Computed values

Task: estimate the PBEsol+D3(BJ) result for gallium phosphide (+4.5% shear strain between [110] and [001]).
Answer: m_h* (harmonic average over directions) 0.219 m_0, energy difference ΔE with respect to the unstrained lattice 8.343 meV/atom and tangential stress 2.950 GPa
Experimentally, unstrained GaP (F-43m) has a hole mass of 0.6 m_e (weighted average).

Task: estimate the DFT (PBEsol) result for ordered Mg0.25Cd0.5Zn0.25Se (space group No. 38) (-2.4% uniaxial strain along [100]) (remark: doubtful).
Answer: total (electronic + ionic) dielectric constant 10

Q: What does PET-OMAD-S (machine-learned potential) give for TaW4GeSi9 (space group No. 107)?
A: The wavenumber of the lowest-lying optical phonon at the Brillouin zone centre (negative if imaginary) is 65.26 cm⁻¹.

Task: estimate the PBEsol0 result for CaGa2Si2O8 (space group P-3c1).
Answer: computed minimum direct band gap 6.327 eV

Q: What does SevenNet-0 (machine-learned potential) give for strontium cerate (space group No. 156) (-4.5% biaxial strain in the (0001) plane)?
A: The average volume per atom is 15 Å³ per atom.

Q: What does revPBE+D3(BJ) give for Bi3InS3Se3 (space group No. 160)?
A: The conduction-band effective mass is 0.19 m_0.

Q: What does MACE-MPA-0 (machine-learned potential) give for Mg2SnCdSe4 (space group No. 123)?
A: The incompressibility is 57 GPa.

Q: What does r2SCAN+rVV10 give for ordered Mg0.5Hg0.5 (space group No. 166)?
A: The density of states within about 0.2 eV of the Fermi energy is 0.360 states/eV per atom and the mean Fermi speed is 11.87 10⁵ m/s.

Q: What does GW (G₀W₀@PBE) give for GaAlO3 (space group R3m) (+1.6% biaxial strain in the (11-20) plane)?
A: The computed minimum direct band gap is 4.910 eV.
In experiments on GaAlO3 (alloy, R-3c), the band gap is 6.45 eV (film, XPS energy-loss onset).

Task: estimate the DFT (PBE) result for α-Sn (space group Fd-3m).
Answer: lattice parameter along the a axis 6.656 Å, density ρ 5.347 g/cm3, mean distance to the closest neighbouring atom 2.882 Å, d_min(Sn–first shell) 2.882 Å and first-shell Sn bond distance (max.) 2.882 Å
Experimentally, it has a = 6.46 Å (diamond, gray tin) and a density of 5.75 g/cm³ (grey tin, 293 K).

Q: What does rVV10 give for GeBiSbTe4 (space group R3m) (+0.8% biaxial strain in the (0001) plane)?
A: The average volume per atom is 33 Å³ per atom.

Task: estimate the DFT (PBE) result for V4AlC3 MAX phase (space group P63/mmc).
Answer: average volume per atom 11 Å³ per atom

Q: What does DFT (PBEsol) give for MnFe4Ni5 (space group No. 10)?
A: The magnetization M is 1.5 μB/atom.

Task: estimate the DFT (PBEsol) result for sodium orthothioborate (space group No. 15) (+4.5% shear strain between [001] and [010]).
Answer: computed band gap 2.5 eV

Q: What does BLYP give for a sheet of Fe2STe (remark: doubtful)?
A: The computed band gap is 0.0 eV.

Q: What does DFT (PBEsol) give for GaBNSb (space group No. 31)?
A: The E_f is 0.0 eV per atom.

Q: What does DFT (LDA) give for copper (at 3 GPa)?
A: The average volume per atom is 11 Å³ per atom.
As measured, Cu (Fm-3m) at ambient pressure has a volume of 11.81 Å³/atom (diffraction).

Task: estimate the DFT (PBEsol) result for TiTaO4 (space group No. 65) (at 15 GPa).
Answer: density of states within about 0.2 eV of the Fermi energy 0.564 states/eV per atom

Q: What does DFT (LDA) give for FeNbSe4 (space group Cm) (-0.5% biaxial strain in the (100) plane) (remark: doubtful: it includes the strain energy of another functional's geometry)?
A: The energy difference ΔE with respect to the unstrained lattice is -0.124 meV/atom.

Q: What does DFT (PBE) give for titanium dioxide-II (-1.5% biaxial strain in the (010) plane)?
A: The lattice parameter along the a axis is 4.514 Å, the b is 5.664 Å, the unit-cell parameter c is 4.857 Å, the density ρ is 4.272 g/cm3, the mean distance to the closest neighbouring atom is 1.870 Å and the d_min(O–first shell) is 1.870 Å.
In experiments on TiO2 (Pbcn), a = 4.531, b = 5.501, c = 4.906 Å (powder, on the paper's own axes). In experiments on unstrained TiO2 (columbite TiO2-II, Pbcn), the density is 4.33 g/cm³.

Q: What does DFT (PBE) give for ScGaAl2O6 (space group No. 146) (remark: doubtful: it includes the strain energy of another functional's geometry)?
A: The E_f is -2.8 eV per atom.

Q: What does DFT (PBEsol) give for ordered LiTa0.5Nb0.5O3 (space group No. 148) (+2.4% biaxial strain in the (0001) plane)?
A: The out-of-plane strain normal to (0001) is -1.675 %.

Task: estimate the GFN1-xTB (tight binding) result for ordered NiSi0.75Ge0.25 (space group No. 6) (+1% uniaxial strain along [100]) (remark: doubtful: it relaxed to a cell whose proportions differ from the given one's by over 8%).
Answer: energy difference ΔE with respect to the unstrained lattice 0.314 meV/atom and stress along the uniaxial loading direction (positive for tension) 0.795 GPa

Task: estimate the rev-vdW-DF2 result for WSSe (space group P3m1).
Answer: incompressibility 48 GPa

Q: What does DFT (PBEsol) give for SnGeSi12 (space group No. 160) (+0.75% biaxial strain in the (0001) plane)?
A: The energy difference ΔE with respect to the unstrained lattice is 1.397 meV/atom and the average in-plane stress (tensile positive) is 1.416 GPa.

Task: estimate the DFT (r2SCAN) result for InBiO2 (space group No. 99) (remark: doubtful: it includes the strain energy of another functional's geometry).
Answer: E_f -1.2 eV per atom

Q: What does DFT (PBE) give for MgCdZn2O4 (space group P3m1) (-1% uniaxial strain along [11-20])?
A: The lattice parameter along the a axis is 3.364 Å, the unit-cell parameter c is 11.00 Å, the density ρ is 5.143 g/cm3, the mean distance to the closest neighbouring atom is 2.015 Å, the d_min(Zn–first shell) is 1.988 Å and the first-shell Zn bond distance (max.) is 2.033 Å.

Task: estimate the DFT (PBEsol) result for beta-tridymite SiO2 (space group P63/mmc).
Answer: conduction-band effective mass 0.59 m_0
In the lab, SiO2 (amorphous) shows an electron mass of 0.5 m_e (film, tunnelling effective mass, thermally grown thin oxide, Fowler-Nordheim tunnelling).

Q: What does DFT (PBEsol) give for MgInSe2I (space group No. 10)?
A: The ⟨d⟩ from the In site to its 4 NNs is 2.671 Å.

Q: What does PET-OMat-S (machine-learned potential) give for NbCoAl10 (space group No. 148)?
A: The average volume per atom is 16 Å³ per atom.

Q: What does r2SCAN+D3(BJ) give for BaCuSeF (space group P4/nmm)?
A: The average volume per atom is 20 Å³ per atom.

Task: estimate the DFT (LDA) result for potassium metaantimonate (space group No. 148) (+6.75% shear strain between [0001] and [11-20]) (remark: doubtful).
Answer: m_h* (harmonic average over directions) 3.390 m_0